Computed values

When Ag1 Sn1 Y1 [P-62m] is calculated with DFT-r2SCAN, the calculated band gap is 0.0 eV.
When S4 Te1 Zn5 [I-4m2] is calculated with r²SCAN+rVV10, the calculated band gap is 1.6 eV.
We ran r²SCAN+rVV10 on O8 Rb3 Sc1 V2 [P-3m1] and found that its calculated band gap is 3.5 eV.
We ran an optimally tuned hybrid with spin-orbit coupling on CdSnO3 [Pnma] and found that its calculated band gap is 3.0 eV. Experiment gives it a band gap of 3.0 eV (powder).
When Ir5 Ru1 [Cmmm] is calculated with DFT-r2SCAN, the calculated band gap is 0.0 eV.
We ran DFT-r2SCAN on B4 Ta2 V1 [Immm] and found that its calculated band gap is 0.0 eV.
When Ag1 Bi1 O2 [P2_1/m] is calculated with DD-RSH-CAM with spin-orbit coupling, the calculated band gap is 2.8 eV.
We ran r²SCAN+D4 on S1 Te2 Y1 [Cmcm] and found that its calculated band gap is 0.0 eV.
When TiSnO4 [P-421m] (no spin) is calculated with DFT-HSE06, the calculated band gap is 3.7 eV.
We ran DFT-HSE06 on Ba2 Bi1 In1 S5 [Cmc2_1] and found that its calculated band gap is 2.3 eV. As measured, it has a band gap of 1.55 eV.
When pseudowollastonite-type SrGeO3 [C2/c] is calculated with DFT-r2SCAN, the calculated band gap is 4.1 eV. When it is measured, the band gap is 5.2 eV (optical transmission).
When Br3 Cs1 Sr1 [Pnma] is calculated with DFT-HSE06, the calculated band gap is 5.9 eV.
When TlTaO4 [P2/c] is calculated with DFT-HSE06, the calculated band gap is 3.7 eV.
When Cd1 O3 Sr2 [C2/c] is calculated with DFT-r2SCAN, the calculated band gap is 2.3 eV.
When Ca2 O7 V2 [C2/m] is calculated with DFT-HSE06, the calculated band gap is 4.8 eV. When Ca2 O7 V2 (P-1) is measured, the band gap is 2.67 eV (powder, UV-visible absorption edge).
When Cd4 Hg1 Te5 [R3m] is calculated with HSE06+D3, the calculated band gap is 1.1 eV. In experiments on Cd4 Hg1 Te5 (alloy, F-43m), the band gap is 1.05 eV (300 K, optical transmission).
When Sn1 Sr2 [Pnma] is calculated with G0W0 with spin-orbit coupling, the calculated band gap is 0.7 eV.
When As1 Te1 Y1 [Pnma] is calculated with evGW0, the calculated band gap is 0.6 eV.
When As1 La1 P4 [P2_1/m] is calculated with DFT-HSE06, the calculated band gap is 0.6 eV.
We ran DFT-HSE06 on Cd12 S1 Se15 Zn4 [R3m] and found that its calculated band gap is 1.7 eV.
We ran GW (G₀W₀@r²SCAN) on ferroelectric orthorhombic ZrO2 (start: r²SCAN) and found that its calculated band gap is 5.8 eV. Experiment gives ZrO2 (phase not stated) a band gap of 5.8 eV.
We ran GW (G₀W₀@HSE06) on Ag4 In4 Sn1 Te16 Zn7 [I-4] (start: HSE06) and found that its calculated band gap is 0.7 eV.
We ran r²SCAN+rVV10 on Sn3SbSe6 [P21/m] and found that its calculated band gap is 0.0 eV.
We ran r²SCANh on Bi3 Ga1 O6 [Cmc2_1] and found that its calculated band gap is 3.7 eV.